DFT results

Formula  Space group  Case  Theory  Remark  Result  measured
Ti3Mo4  I4/mmm, No. 139  under biaxial strain of -1.6% in the (001) plane  HSEsol  -  computed band-gap energy 0.0 eV  -
Ca2AgHgAs2  P-6m2, No. 187  -  DFT (r2SCAN)  -  computed band-gap energy 0.0 eV  -
CsCoS2  R3m  -  r2SCAN+rVV10  -  E_f -0.8 eV atom⁻¹  -
HfZrMoTiO8  P222  +1.6% uniaxial strain along [010]  hybrid DFT (HSE06)  -  a 4.908 Å; lattice constant b 5.140 Å; unit-cell parameter c 5.042 Å; calculated density 7.071 g/cm^3; mean nearest-neighbor separation 1.954 Å; shortest O nearest-neighbour distance 1.865 Å  -
CaPdSn2  Pnma, No. 62  -  DFT (r2SCAN)  doubtful  N(E) within ~0.4 eV of EF 0.363 states/eV per atom  -
CoNiSi2  Pmn2_1, No. 31  sheared by +5.4% between the [010] and [001] axes  PET-OMAD-S (machine-learned potential)  -  E_strained − E_unstrained 15.06 meV atom⁻¹; shear stress σs 7.625 GPa  -
TaWSSe3  P-3m1, No. 164  -  rev-vdW-DF2  -  N(E) within ~0.4 eV of EF 0.334 states/eV per atom  -
Mg3ZnSeS2Te  Pmm2, No. 25  Pmm2 ordering, 29% unlike pairs  hybrid DFT (HSE06)  -  computed band-gap energy 2.4 eV  -
Fe5Ru4Si3  Imm2, No. 44  -  DFT (r2SCAN)  -  V/N 12 Å3/atom  -
C34H26  P-1, No. 2  -  r2SCAN+D3(BJ)  doubtful: the cell isn't fully relaxed  V/N 9 Å3/atom  volume = 10.18 Å³/atom (293 K, diffraction)
ScGe2SbTe5  P3m1, No. 156  under biaxial strain of +1% in the (0001) plane  evGW0@PBEsol  -  computed direct gap Eg,dir 0.669 eV  -
IrSn  R-3m, No. 166  -  hybrid DFT (HSE06)  doubtful: it includes the strain energy of another functional's geometry  E_f 0.0 eV atom⁻¹  -
InGa2  I4/mmm, No. 139  under biaxial strain of +1% in the (001) plane  LDA (VWN)  -  N(E) within ~0.2 eV of EF 0.424 states/eV per atom; avg. Fermi velocity vF 12.95 10⁵ m/s  -
Cd3Zn3SSe5  P3m1, No. 156  -  PET-OMat-S+D3(BJ) (machine-learned potential)  -  Voigt–Reuss–Hill shear modulus 18.80 GPa; Young's modulus (Voigt–Reuss–Hill average) 50.68 GPa; c11 77.98 GPa; c12 43.38 GPa; c13 38.51 GPa; c33 105.7 GPa  -
Ba4Ge3O10  I4/mmm, No. 139  -  MACE-MPA-0 (machine-learned potential)  -  E_f -2.3 eV atom⁻¹  -
Sr2Ca2Si3GeN4  Pm, No. 6  -  hybrid DFT (HSE06)  -  V/N 16 Å3/atom  -
Ga8N4P2SbAs  Cm, No. 8  -  hybrid DFT (HSE06)  -  N(E) within ~0.4 eV of EF 0.076 states/eV per atom  -
Fe3As2O8  P-1, No. 2  -  DFT (r2SCAN)  -  magnetic moment per atom 0.9 μ_B/atom  -
CoMnVS4  Cm, No. 8  uud state  hybrid DFT (HSE06)  -  computed band-gap energy 0.0 eV  -
MnCo  R-3m, No. 166  -  rSCAN  not the ground state; doubtful  N(E) within ~0.2 eV of EF 1.623 states/eV per atom; avg. Fermi velocity vF 3.246 10⁵ m/s  -
Ni7AgIn4  Imm2, No. 44  external pressure of 10 GPa  DFT (r2SCAN)  -  d_max from Ni to its first coordination shell 2.942 Å; relative change in volume ΔV/V0 -5.826 %  -
4H-SnS2  -  [11-20] axis strained uniaxially by +1%  mTASK  -  computed band-gap energy 2.4 eV  unstrained SnS2 (4-layer polytype, P63mc): band gap = 2.22 eV (optical absorption)
PoBiBr  P3m1, No. 156  -  DFT-LDA  -  electron effective mass m* 0.11 m_e  -
CsBiSSe  R3m, No. 160  under biaxial strain of +0.8% in the (0001) plane  DFT-LDA  -  computed band-gap energy 1.0 eV  -
Zr4Ru  R-3m, No. 166  -  DFT (PBEsol)  -  V/N 20 Å3/atom  -
MgHg2Be2Te5  R3m, No. 160  external pressure of 3 GPa  DFT (PBEsol)  -  electron effective mass m* 0.09 m_e  -
La3Mn2O7  I4/mmm  -  DFT (PBEsol)  doubtful  E_f -2.8 eV atom⁻¹  -
Zn2Si2AsP2Sb  P1, No. 1  -  PET-MAD-S 1.6 (machine-learned potential)  -  V/N 21 Å3/atom  -
Ca2BiNbO6  C2/m, No. 12  -  DFT (PBEsol)  -  V/N 14 Å3/atom  -
Zr3TiSb2As2  P-3m1, No. 164  P3m1 ordering, 5% unlike pairs  PET-MAD-S 1.6 (machine-learned potential)  -  V/N 22 Å3/atom  -
Kr  Fm-3m, No. 225  -  HISS  -  computed band-gap energy 9.3 eV  Kr (solid, Fm-3m): band gap = 11.6 eV (single crystal)
Hf2Nb2C3  C2/m, No. 12  -  DFT (r2SCAN)  -  E_f -0.9 eV atom⁻¹  -